First-principles data

Task: estimate the DFT (r2SCAN) result for TiGe in F-43m, no. 216 (using the SnGe cell parameters).
Answer: theoretical bandgap 0.55 eV

Task: estimate the LAK result for SnGe in P2, no. 3.
Answer: theoretical bandgap 0.00 eV

Task: estimate the DFT-PBEsol result for Cr₃Si in Fm-3m, no. 225 (under biaxial strain of +3% in the (110) plane) (remark: doubtful).
Answer: V/N 11.7 Å3/atom
When unstrained Cr3Si (Pm-3n) is measured, the volume is 11.81 Å³/atom (diffraction).

Q: What does DFT-PBE give for rock-salt MgSe in Fm-3m (+1.5% uniaxial strain along [110])?
A: The static dielectric constant is 20.7.

Task: estimate the LAK result for NbCrTe₂O₁₀ in P4, no. 75.
Answer: electronic density of states near the Fermi level (within about 0.4 eV) 0.169 states/eV per atom

Task: estimate the PBE+D3(BJ) result for HfO₂ in P-3m1, no. 164.
Answer: ρ 8.248 g cm⁻³, avg. NN distance r_NN 2.108 Å, lattice parameter along the a axis 3.240 Å, c lattice constant 4.663 Å and mean distance d_avg of the 3 nearest atoms from the O site 2.108 Å
In the lab, HfO2 (phase not stated) shows a density of 10.108 g/cm³ (X-ray diffraction).

Q: What does PBEsol+U give for CdZnTe2 in R3m?
A: The V/N is 31.0 Å3/atom.

Task: estimate the DFT (LDA) result for WMoN2 in P3m1.
Answer: electronic density of states near the Fermi level (within about 0.2 eV) 0.343 states/eV per atom

Task: estimate the DFT (r2SCAN) result for a sheet of WTe₂.
Answer: valence band maximum below the vacuum level 4.86 eV

Task: estimate the SevenNet-0 (machine-learned potential) result for V₃AlO₆ in R3, no. 146 (uniaxial strain ε = +2.4% along [0001]).
Answer: V/N 10.3 Å3/atom

Task: estimate the DFT-PBE result for α-LiAlO2 in R-3m (-1.5% uniaxial strain along [0001]).
Answer: theoretical E_g^dir 6.351 eV

Q: What does MACE-MPA-0 (machine-learned potential) give for FeMoSi2 in P21?
A: The V/N is 13.0 Å3/atom.

Task: estimate the MEAM (force field) result for L10 PtNi.
Answer: V/N 13.0 Å3/atom

Q: What does vdW-DF-C09 give for TiCaK₂O₄ in Pmm2, no. 25 (remark: doubtful)?
A: The electron effective mass is 1.08 m_e.

Task: estimate the DFT-PBE result for NbTaCN in P4/mmm, no. 123.
Answer: lowest zone-centre optic mode frequency (negative when imaginary) 119.8 1/cm

Q: What does DFT (LDA) give for NbFeSe₄ in P-6m2, no. 187?
A: The magnetic moment per atom is 0.25 μ_B/atom.

Q: What does optB88-vdW give for SnZrSr₂O₆ in P4/mmm, no. 123 (remark: doubtful: it includes the strain energy of another functional's geometry)?
A: The E_form is -3.06 eV/atom.

Task: estimate the DFT-PBEsol result for rock-salt LiCl in Fm-3m, no. 225.
Answer: V/N 16.2 Å3/atom
In the lab, it shows a volume of 17.00 Å³/atom (diffraction).

Q: What does HSE06+D3(BJ) give for In₅P₃As₂ in R3m, no. 160?
A: The theoretical E_g^dir is 0.623 eV.
Measurements on In5P3As2 (alloy, F-43m) find a band gap of 0.93 eV (film, 4 K, photoluminescence).

Q: What does PBE+D3(BJ) give for trigonal Se (under biaxial strain of +2.4% in the (0001) plane) (remark: doubtful)?
A: The average high-frequency dielectric constant is 17.50 and the long-wavelength refractive index n_∞ averaged over polarisation directions is 4.184.
Experimentally, unstrained Se (P3121) has a refractive index of 3 (at 589 nm, in the basal plane, uniaxial form). Experimentally, unstrained Se (trigonal, P3121) has an electronic permittivity of 12.8 (along c).

Task: estimate the DFT (LDA) result for GeSi₅C₆ in P3m1, no. 156 (uniaxial strain ε = +3% along [11-20]).
Answer: V/N 10.7 Å3/atom

Task: estimate the DFT-PBEsol result for VTaCN in P3m1, no. 156.
Answer: ρ 10.73 g cm⁻³, avg. NN distance r_NN 2.130 Å, lattice parameter along the a axis 2.907 Å, c lattice constant 5.458 Å and mean distance d_avg of the 6 nearest atoms from the V site 2.107 Å

Q: What does PBE+D3(BJ) give for Mn5SbO12 in C2/m (+2.4% biaxial strain in the (001) plane)?
A: The maximum first-shell O–neighbour separation r_max is 2.055 Å and the ε_zz (z normal to the (001) plane) is -2.169 %.

Q: What does PBE+U give for Co₂La₂SrO₇ in Cm, no. 8?
A: The highest spin moment of any atom is 2.920 Bohr magnetons.

Task: estimate the DFT-PBEsol result for ZrTiN2 in P4/mmm (+1.5% biaxial strain in the (100) plane).
Answer: c lattice constant 4.460 Å, ρ 6.359 g cm⁻³, avg. NN distance r_NN 2.212 Å, minimum first-shell distance around Zr 2.212 Å, maximum first-shell Zr–neighbour separation r_max 2.230 Å and ε_zz (z normal to the (100) plane) -0.953 %

Task: estimate the revPBE result for TaNb2TiN4 in R3m.
Answer: electronic density of states near the Fermi level (within about 0.2 eV) 0.458 states/eV per atom

Task: estimate the DFT-PBE result for Al₂PAs in R3m, no. 160 (under biaxial strain of +2.4% in the (0001) plane).
Answer: V/N 23.1 Å3/atom

Q: What does DFT-PBEsol give for AgPdRb₂F₆ in I4/mmm, no. 139 (uniaxial strain ε = -1% along [001])?
A: The average transverse strain is 0.269 %.

Task: estimate the PET-MAD-S 1.6 (machine-learned potential) result for CdAlS2F in P4/mmm.
Answer: Voigt–Reuss–Hill shear modulus 52.48 GPa, isotropic Young's modulus in the Voigt–Reuss–Hill (VRH) scheme 134.5 GPa, elastic constant C11 172.5 GPa, elastic constant C12 99.28 GPa, elastic constant C13 33.75 GPa and elastic constant C33 246.4 GPa

Q: What does WC give for CuAg₂Co in P-6m2, no. 187 (+1% biaxial strain parallel to (0001), zero out-of-plane strain)?
A: The magnetic moment per atom is 0.46 μ_B/atom.

Q: What does DFT (r2SCAN) give for AlNiMo₂ in Fm-3m, no. 225 (at 6 GPa)?
A: The electronic density of states near the Fermi level (within about 0.2 eV) is 0.748 states/eV per atom and the average Fermi velocity is 3.649 10⁵ m/s.

Q: What does PET-OMat-S (machine-learned potential) give for CuIn in Pm-3m, no. 221 (remark: without LO-TO splitting)?
A: The highest phonon wavenumber at q = 0 (without LO–TO splitting) is 118 1/cm.